First-principles data

When KCN in R-3m is calculated with HSE06, the formation enthalpy is -0.24 eV/atom. In the lab, KCN (Fm-3m) shows a formation enthalpy of -113 kJ/mol (298 K).
We ran r²SCAN on Co2O3 in C2/m and found that its formation enthalpy is -1.23 eV/atom.
We ran r²SCAN on K3InBr3Cl in Pm-3m and found that its volume per atom is 35.0 A^3/atom.
We ran r²SCAN+rVV10 on ThCl2F2 in Pnma and found that its incompressibility is 50 GPa.
We ran r²SCAN on La3Re2O10 in C2/m and found that its calculated minimum direct band gap is 0.63 eV.
When NaMgP in P4/nmm is calculated with HSE06, the calculated minimum direct band gap is 2.43 eV.
When Th2(CN2)N2 in P-1 is calculated with HSE06, the calculated electronic band gap is 3.16 eV.
We ran r²SCAN+rVV10 on YbOCl in R-3m (remark: the magnetic order is undecided) and found that its total magnetic moment per atom is 0.33 μB per atom. Experimentally, it has a saturation moment per atom of 0.5667 μB (layered trigonal R-3m, single crystal, in a saturating field, in the basal plane, 1.8 K, vibrating sample magnetometry).
When LiLuGe in P-62m is calculated with r²SCAN, the D_calc is 7.40 g/cc, the formation energy ΔEcp relative to the most competing phases is -84 meV per atom, the E_coh is 4.02 eV/atom and the N(EF) is 0.05 per eV per atom.
We ran r²SCANh on Lu3SbO7 in Cmcm and found that its calculated electronic band gap is 4.52 eV.
When Li2VCoAs2 in P-4m2 is calculated with r²SCAN, the formation enthalpy is -0.60 eV/atom.
When TaFeSi in Pnma (double counting: fixed, kelvin: 600) is calculated with PBEsol+DMFT at 600 K with a fixed double counting, the smaller of the magnetic-ion shares of the valence and conduction band edge states in DMFT, taken as 0 when no gap exists or a wide band sets it is 0.0 %.